## Fe2P-type dimanganese phosphide
r2SCAN+rVV10 results
V/N: 12 Å³/atom
lab value: volume = 12.26 Å³/atom (diffraction)

## triclinic Cd₅Mn₂Fe₈Ga₆S₂₈ in P1, triclinic
DFT (r2SCAN) results
V/N: 22 Å³/atom